{"compound": "Cs4BiNbI12", "space_group": "R-3m", "method": "HSE06@PBE", "computed band gap [eV]": 1.4}
{"compound": "ordered Ge₀.₇₅Si₀.₂₅", "space_group": "R3m, rhombohedral", "method": "DFT-PBE", "remark": "without LO-TO splitting", "highest phonon wavenumber at q = 0 (without LO–TO splitting) [1/cm]": 382}
{"compound": "zirconium dibromide (ZrBr₂)", "system": "2D sheet", "method": "DFT-r2SCAN", "electron affinity (EA) [eV]": 3.8}
{"compound": "WC-type niobium nitride", "method": "DFT-r2SCAN", "mean atomic volume [Å^3/atom]": 11, "measured": "volume 10.44 Å³/atom (diffraction)"}
{"compound": "GaSc₅N₆", "space_group": "P-6m2, hexagonal", "method": "DFT (LDA)", "me* [m_e]": 0.49}
{"compound": "WTeO₆", "space_group": "P4mm, tetragonal", "method": "SevenNet-l3i5 (machine-learned potential)", "mean atomic volume [Å^3/atom]": 14}
{"compound": "NbWAl₆", "space_group": "P4/mmm, tetragonal", "method": "DFT-PBEsol", "mean atomic volume [Å^3/atom]": 15}
{"compound": "Ti₃Ta₂Cu₅", "space_group": "P3m1, trigonal", "method": "PET-OMat-S (machine-learned potential)", "mean atomic volume [Å^3/atom]": 15}
{"compound": "WMoS₂Se₂", "system": "2D sheet, ε_biax = +0.8% in plane", "method": "DFT-PBE", "IP [eV]": 5.5}
{"compound": "Li₂SbOF₅", "space_group": "P3₁, trigonal", "system": "+1.6% biaxial strain parallel to (0001)", "method": "DFT-PBE", "strain energy per atom [meV per atom]": 0.484, "mean in-plane stress σ∥ (positive = tensile) [GPa]": 1.103}
{"compound": "Si7C", "space_group": "P-43m", "system": "+1% uniaxial strain along [001]", "method": "DFT-PBE", "mean atomic volume [Å^3/atom]": 18}
{"compound": "KLaIrO₄", "space_group": "I4mm, tetragonal", "system": "+1.5% biaxial strain parallel to (110)", "method": "DFT-PBEsol", "density of states within about 0.2 eV of the Fermi energy [states/eV per atom]": 0.530, "strain energy per atom [meV per atom]": 4.378, "mean in-plane stress σ∥ (positive = tensile) [GPa]": 3.501}
{"compound": "Cd₂HgZnSe₄", "space_group": "Cm, monoclinic", "system": "-1% biaxial strain parallel to (001)", "method": "DFT-PBE", "largest Hg–ligand distance in the first coordination shell [Å]": 2.719, "relative change in the (001) interplanar spacing [%]": 1.120}
{"compound": "NbTiSi₄", "space_group": "F222, orthorhombic", "system": "under 2.5 GPa", "method": "RPBE", "density of states within about 0.2 eV of the Fermi energy [states/eV per atom]": 0.257}
{"compound": "Ga₂PCl", "space_group": "P-6m2, hexagonal", "method": "rev-vdW-DF2", "mean atomic volume [Å^3/atom]": 29}
{"compound": "ZnNiFe₄O₈", "space_group": "R3m, rhombohedral", "method": "DFT-r2SCAN", "maximum local spin moment [μB]": 4.148}
{"compound": "HfZrO4", "space_group": "I-4m2", "method": "DFT-PBEsol", "mean atomic volume [Å^3/atom]": 14}
{"compound": "LiTlBr2", "space_group": "P4/mmm", "method": "AM05", "remark": "doubtful: it includes the strain energy of another functional's geometry", "ΔEf [eV/atom]": -1.2}
{"compound": "Pt4GeSi", "space_group": "C2/m", "method": "DFT-PBEsol", "mean atomic volume [Å^3/atom]": 16}
{"compound": "TiSiC₂", "space_group": "R3m, rhombohedral", "system": "uniaxial [0001] strain of +1%", "method": "DFT-PBE", "strain energy per atom [meV per atom]": 1.148, "σ_uniaxial (tensile > 0) [GPa]": 3.174}
{"compound": "Ru₂Co₄NiPt", "space_group": "P2/m, monoclinic", "system": "+3% biaxial strain parallel to (010)", "method": "DFT-PBE", "net spin moment [μB per atom]": 1.1}
{"compound": "titanium nitride (TiN)", "space_group": "P6₃/mmc, hexagonal", "method": "MACE-MPA-0 (machine-learned potential)", "K0 [GPa]": 264, "measured": "TiN (cubic, Fm-3m): bulk modulus 325 GPa"}
{"compound": "ScNbSi₂", "space_group": "Pmn2₁, orthorhombic", "system": "-2.4% biaxial strain parallel to (010)", "method": "DFT-PBEsol", "largest Si–ligand distance in the first coordination shell [Å]": 2.945, "relative change in the (010) interplanar spacing [%]": 2.188}
{"compound": "ScY₂AlO₆", "space_group": "P-6m2, hexagonal", "method": "r2SCAN+rVV10", "lowest optical-branch frequency at the BZ center (negative for an imaginary mode) [1/cm]": 105.5}
{"compound": "delta-gallium selenide", "space_group": "P6₃mc, hexagonal", "system": "uniaxial ε_[11-20] = +1%, ε⊥ = 0", "method": "DFT-r2SCAN", "harmonic average of the effective mass of holes over crystal directions [m_e]": 0.305, "measured": "GaSe (P63mc): hole mass 1.33 m_e (film, 2 layers, in the basal plane, room-temperature ARPES)"}
{"compound": "Fe₄Co", "space_group": "Fmmm, orthorhombic", "system": "+2% biaxial strain parallel to (001)", "method": "DFT-PBEsol", "largest Co–ligand distance in the first coordination shell [Å]": 2.474, "relative change in the (001) interplanar spacing [%]": -1.537}
{"compound": "ordered Ge₀.₃₇₅Si₀.₆₂₅", "space_group": "Cm, monoclinic", "system": "-1.5% biaxial strain parallel to (100)", "method": "GFN1-xTB (tight binding)", "strain energy per atom [meV per atom]": 5.018, "mean in-plane stress σ∥ (positive = tensile) [GPa]": -2.292}
{"compound": "ordered Cd₀.₂₅Zn₀.₇₅O", "space_group": "Pm, monoclinic", "method": "DFT-HSE06", "computed minimum direct energy gap [eV]": 1.867, "measured": "Cd0.25Zn0.75O (alloy, P63mc): band gap 2.46 eV (film, near-band-edge luminescence)"}
{"compound": "Gd3Rh5B2", "space_group": "P4/mbm", "method": "PBE+U", "mean atomic volume [Å^3/atom]": 16}
{"compound": "ordered MoS₀.₂₅Se₁.₇₅", "space_group": "P3m1, trigonal", "method": "HSE06@PBE", "computed minimum direct energy gap [eV]": 1.362}
{"compound": "Ge2SnN4", "space_group": "P21/m", "method": "MACE-MPA-0 (machine-learned potential)", "mean atomic volume [Å^3/atom]": 14}
{"compound": "MgCd4O5", "space_group": "Cm", "system": "at 5 GPa", "method": "PET-OMAD-S+D3(BJ) (machine-learned potential)", "mean atomic volume [Å^3/atom]": 14}